DFT results

compound & symmetry & system & measured & method & remark & result \\
\hline
rhombohedral ZnNaSH & R-3m & - & - & DFT-PBEsol & - & ΔHf -0.64 eV/atom \\
LaMgZn2 & Amm2 & - & - & WC & - & average volume per atom 22.1 Å^3/atom \\
Sr4Te2Br3Cl & Cm & - & - & DFT (LDA) & - & theoretical bandgap 2.74 eV \\
rhombohedral Al3CuTi2 & R-3m & +2.25% biaxial strain in the (11-20) plane & - & PBEsol+SOC & - & theoretical bandgap 0.00 eV \\
Zr5Al & Cmmm & - & - & DFT (LDA) & doubtful: it includes the strain energy of another functional's geometry & ΔHf -0.16 eV/atom \\
trigonal Co2NiGe2 & P3m1 & - & - & DFT-HSE06 & - & lowest q = 0 optical phonon frequency ν_opt (minus sign if imaginary) 95.20 1/cm \\
trigonal Ti5NbC6 & P-3m1 & - & - & GFN1-xTB (tight binding) & - & elastic constant C44 161.1 GPa; ν_VRH 0.264; longitudinal wave speed cL in a polycrystal 8.838 km s⁻¹; polycrystalline transverse sound velocity 5.007 km s⁻¹; θD from the mean sound velocity 787.2 K \\
hexagonal GaZn2Pt & P6_3/mmc & - & - & DFT-PBEsol & - & average volume per atom 15.4 Å^3/atom \\
SO3 & P21/c & +1% biaxial strain in the (010) plane & unstrained SO3 (P21/c): volume 13.78 Å³/atom (diffraction) & PET-OMAD-S+D3(BJ) (machine-learned potential) & - & average volume per atom 13.6 Å^3/atom \\
orthorhombic Al2SSe2 & Imm2 & on the lattice of Ga2SSe2 & - & DFT-PBEsol & - & theoretical bandgap 2.05 eV \\
GeSiS4 & I-4 & - & - & DFT-r2SCAN & - & elastic constant C13 27.32 GPa; elastic constant C33 49.95 GPa; elastic constant C44 32.71 GPa; ν_VRH 0.217; longitudinal wave speed cL in a polycrystal 4.394 km s⁻¹; polycrystalline transverse sound velocity 2.643 km s⁻¹ \\
hexagonal Al5C3N & P6_3mc & +3% biaxial strain in the (10-10) plane, other dimensions held & - & DFT-PBEsol & - & lowest q = 0 optical phonon frequency ν_opt (minus sign if imaginary) 77.38 1/cm; direction-averaged optical dielectric constant 7.532; directionally averaged long-wavelength refractive index 2.744 \\
monoclinic Zr4Hf2B3C & C2 & - & - & DFT-HSE06 & - & theoretical bandgap 0.00 eV \\
Mg4STe3 & Cm & - & - & DFT-HSE06 & - & theoretical bandgap 2.80 eV \\
cubic Nb3Se & Pm-3n & - & - & HSE12s+SOC & - & maximum zone-centre vibrational frequency of the computational cell 297.1 1/cm; ν_VRH 0.290; longitudinal wave speed cL in a polycrystal 5.775 km s⁻¹; polycrystalline transverse sound velocity 3.138 km s⁻¹; θD from the mean sound velocity 408.8 K \\
TiMoCu & P4/nmm & - & - & DFT-PBEsol & - & DOS within ~0.2 eV of EF 0.527 states/eV per atom; G_VRH 88.42 GPa; E_VRH 229.4 GPa; elastic constant C11 310.7 GPa; elastic constant C12 144.7 GPa; elastic constant C13 119.0 GPa \\
trigonal boron monosulfide & P-3m1 & - & - & DFT (LDA) & - & average volume per atom 13.2 Å^3/atom \\
tetragonal tungsten(VI) oxide & P-42_1m & - & - & DFT-HSE06 & doubtful: two programs disagree under PBEsol & mean nearest-neighbour distance 1.772 Å; shortest O nearest-neighbour distance 1.747 Å \\
tetragonal PtNiCo2Zr8 & P422 & - & - & DFT-HSE06 & - & average volume per atom 18.7 Å^3/atom \\
orthorhombic strontium hafnate & Cmcm & +1.5% biaxial strain in the (010) plane & unstrained SrHfO3 (cubic perovskite, Pm-3m): band gap 6.1 eV & DD-r2SCANH & - & theoretical bandgap 6.61 eV \\
TiNbNi2Zn2 & P-3m1 & -1% uniaxial strain along [1-100] & - & DFT-r2SCAN & - & DOS within ~0.2 eV of EF 0.421 states/eV per atom; E_strained − E_unstrained 1.041 meV per atom; applied uniaxial stress (σ > 0 for tension) -2.452 GPa \\
tetragonal RbCsGeF4Br2 & I-4m2 & - & - & DFT-PBEsol & - & polycrystalline transverse sound velocity 1.071 km s⁻¹; θD from the mean sound velocity 120.1 K \\
hexagonal LaCsTe2 & P6_3/mmc & - & - & DFT-PBEsol & - & directionally averaged long-wavelength refractive index 2.522 \\
monoclinic SnThCs2S4 & P2/m & - & - & MGGAC & - & theoretical bandgap 1.63 eV \\